Calculated properties

Compound	Symmetry	Case	Method	Remark	Computed min. direct gap [eV]	expt.
AlBAs2	P-4m2, #115	-	PBE	-	0.715	-
zinc-blende beryllium selenide	F-43m, #216	external pressure of 5 GPa	r2SCAN	-	5.471	BeSe (zincblende, F-43m) at ambient pressure: smallest direct gap 5.5 eV (direct gap at zone centre)
B6O	R-3m	-	HSE06	-	2.832	-
tetragonal lithium indate	-	(001) in-plane biaxial strain of +1%	HSE06@PBE	-	3.999	-
KSnSb	P63mc	-	LDA	-	0.371	-
cubic ruthenium diselenide	-	-	PBE0@PBE	-	1.756	-
GaAlN2	P3m1	-	PBEsol	-	2.814	-
rock-salt calcium monoselenide	Fm-3m, #225	external pressure of 4 GPa	MS2	-	3.348	CaSe (NaCl structure, Fm-3m) at ambient pressure: smallest direct gap 4.9 eV (2 K, at X)
T2-MgAl2C2	P-3m1, #164	(11-20) in-plane biaxial strain of +1.6%	HSE06	-	3.869	-
ordered AlAs0.5Sb0.5	P-4m2, #115	external pressure of 1 GPa	PBE0	-	1.971	-
anatase-type stannic oxide	-	-	HSE06	-	3.696	SnO2 (rutile, P42/mnm): band gap 3.7 eV
magnesite (magnesium carbonate)	R-3c, #167	(10-10) in-plane biaxial strain of +1.6%	HSE06@PBE	-	7.646	-
ordered Mg0.5Hg0.5S	P-4m2, #115	-	GW (G₀W₀@PBE)	-	1.960	-
B3 aluminium arsenide	-	+0.75% [111] uniaxial strain	GW (G₀W₀@PBE)	-	2.647	unstrained AlAs (zinc blende, F-43m): smallest direct gap 3.03 eV (300 K)
zinc-blende indium(III) phosphide	-	-1% [111] uniaxial strain	SCAN	-	0.975	unstrained InP (sphalerite, F-43m): band gap 1.35 eV (at Γ)
Zn2SSe	P-4m2	-2% biaxial strain in the (001) plane	r²SCANh	-	2.898	-
LiAlSi	F-43m	-	PBEsol	doubtful: the gap is so narrow that the bands may be crossed or inverted	1.752	-
GaBAs2	R3m, #160	-	revPBE	doubtful: the gap is so narrow that the bands may be crossed or inverted	0.101	-
lanthanum scandium oxide	P-6m2, #187	external pressure of 1.5 GPa	vdW-DF-C09	-	1.707	LaScO3 (Pnma) at ambient pressure: band gap 6.0 eV (onset of optical conductivity)
alpha-B	R-3m	at 10 GPa	HSE06@PBE	-	2.065	B (amorphous): smallest direct gap 2.08 eV (298 K, onset of direct absorption, tentative assignment, 0.37 um film, optical absorption)
B1 barium monotelluride	-	-	PBE0@PBE	-	3.286	-
rock-salt strontium sulphide	-	(001) in-plane biaxial strain of -0.75%	HSE06@PBE	-	3.948	unstrained SrS (NaCl structure, Fm-3m): smallest direct gap 4.83 eV (2 K, at X)
ordered Mg0.5Zn0.5Se	R-3m, #166	-1.2% [0001] uniaxial strain	HSE06@PBE	-	1.499	-
PbZnS2	P63mc, #186	-	HSE06@PBE	-	1.626	-